At the r²SCAN+rVV10 level, Cl₆O₄F₈ (space group P-1, triclinic) shows a net magnetization of 0.0 μ_B/atom.
At the r²SCAN level, CuMnCa₂Si₂ (space group P-4m2, tetragonal) shows an enthalpy of formation of -0.5 eV per atom.
According to r²SCAN, Ir₂NiHf (space group P4/mmm, tetragonal) has a ρ of 17.75 g/cc, an energy relative to competing phases of 12 meV per atom, a crystal binding energy relative to isolated atoms of 7.04 eV per atom and a density of states at the Fermi level of 0.64 per eV per atom.
When Sb2Se2S (alloy, Pnma) is measured, the band gap is 1.25 eV (nanostructure, optical absorption). At the r²SCAN level, Sb₂Se₂S (space group P2₁/m, monoclinic) shows a calculated bandgap energy of 0.9 eV.
According to r²SCAN+rVV10, Fe₂CuTlTe₄ (space group Fmm2, orthorhombic) has an enthalpy of formation of 0.0 eV per atom.
At the GGA-PBE level, Al₃Y₂Li₅Si₄ (space group Immm, orthorhombic) shows a calculated bandgap energy of 0.0 eV.
At the r²SCAN+rVV10 level, PaRbSe₃ (space group R-3m, rhombohedral) shows a ρ of 5.30 g/cc, an energy relative to competing phases of 38 meV per atom and a crystal binding energy relative to isolated atoms of 4.67 eV per atom.
Experiment gives FeO(OH) (goethite (α), Pnma) a density of 4264 kg/m³. According to r²SCAN+rVV10, ε-FeO(OH) (space group Pmn21) has a ρ of 4.51 g/cc, an energy relative to competing phases of 1 meV per atom and a crystal binding energy relative to isolated atoms of 4.72 eV per atom.
According to HSE, BaNaTeF (space group P4/nmm, tetragonal) has a calculated lowest direct bandgap of 3.56 eV.
Experiment gives CaFeO3 (Pnma) an ordered moment of 3.5 μB (for Fe, the larger of two Fe moments, in a spiral model, at 15 K, by neutron diffraction, on a powder). At the r²SCAN level, CaFeO3 (space group Pnma) (remark: the magnetic order is undecided) shows a largest local moment of 3.43 Bohr magnetons, a μ0M of 0.00 T, a magnitude of the spin polarization at the Fermi level of 0.0 % and a lowest energy among non-FM spin configurations, referenced to FM of -2 meV per magnetic atom.
At the r²SCAN level, simple cubic Sn shows a net magnetization of 0.0 μ_B/atom.
At the r²SCAN level, Y2Fe8Co9 (space group R-3m) shows a net magnetization of 1.9 μ_B/atom.